| Crystal | Symmetry | measured | Functional | Atomic volume [Å³/atom] |
|---|---|---|---|---|
| Rb3Cu2PdBr9 | P-3m1 | - | r²SCAN+rVV10 | 27 |
| Ga<sub>5</sub>ZnIr<sub>6</sub> | Immm, no. 71 | - | r²SCAN | 14 |
| Sc<sub>3</sub>Mn<sub>3</sub>S<sub>8</sub> | C2/m, no. 12 | - | r²SCAN | 21 |
| Ru5PtGa6 | Immm | - | r²SCAN | 14 |
| Zr<sub>2</sub>Lu<sub>2</sub>O<sub>7</sub> | C2/m, no. 12 | - | r²SCAN | 16 |
| C20H32Ag2N6O6P2 | P-1 | - | r²SCAN+rVV10 | 9 |
| Sn<sub>6</sub>SrBa | P-6m2, no. 187 | - | r²SCAN | 31 |
| Sr4Al5Ge6 | Cmc21 | - | r²SCAN | 24 |
| AgMg2NpO6 | R3 | - | r²SCAN | 12 |
| SnNTe | P2<sub>1</sub>/c, no. 14 | - | r²SCAN+rVV10 | 32 |
| GaPtLi<sub>4</sub>O<sub>6</sub> | C2, no. 5 | - | r²SCAN | 9 |
| RhNb<sub>4</sub>Ti<sub>4</sub> | I4/mmm, no. 139 | - | r²SCAN | 17 |
| Mg<sub>2</sub>GeI<sub>6</sub> | P-31m, no. 162 | - | r²SCAN+rVV10 | 35 |
| IrSrRa<sub>2</sub>O<sub>6</sub> | Fm-3m, no. 225 | - | r²SCAN | 16 |
| In<sub>3</sub>Au<sub>2</sub>Pd<sub>2</sub> | Cmmm, no. 65 | - | r²SCAN | 19 |
| RhSiTe | P2<sub>1</sub>/c, no. 14 | - | r²SCAN | 19 |
| MgLa<sub>3</sub> | Pm-3m, no. 221 | - | r²SCAN | 34 |
| KEuSe<sub>2</sub>O<sub>6</sub> | C2/c, no. 15 | - | r²SCAN | 16 |
| C6H6N2O5 | P-1 | volume 9.83 Å³/atom (293 K, diffraction) | r²SCAN+rVV10 | 9 |
| Ag<sub>2</sub>MgCa<sub>3</sub> | P4/mmm, no. 123 | - | r²SCAN | 27 |
| BaAs<sub>2</sub>S<sub>4</sub> | P1, no. 1 | - | r²SCAN+rVV10 | 27 |
| Pt<sub>3</sub>NiMn | Cmcm, no. 63 | - | r²SCAN | 14 |
| AlInSc<sub>2</sub> | I4/mmm, no. 139 | - | r²SCAN | 21 |
| KLiBiCl5 | C2/c | - | r²SCAN+rVV10 | 29 |
| PuCa<sub>2</sub>NaBr<sub>8</sub> | P2/m, no. 10 | - | r²SCAN+rVV10 | 32 |
| AuRhBa<sub>6</sub> | P-31c, no. 163 | - | r²SCAN | 51 |
| CuCm4O7 | C2/m | - | r²SCAN | 14 |
| Al<sub>2</sub>Ir<sub>3</sub>Ta | P4/mmm, no. 123 | - | r²SCAN | 14 |
| InIrY<sub>4</sub> | F-43m, no. 216 | - | r²SCAN | 27 |
| Pt<sub>2</sub>RhCo | P4mm, no. 99 | - | r²SCAN | 14 |
| C<sub>18</sub>H<sub>15</sub>F<sub>4</sub>IrNO | P-1, no. 2 | - | r²SCAN+rVV10 | 10 |
| ZnRhHf<sub>2</sub> | P4/mmm, no. 123 | - | r²SCAN | 17 |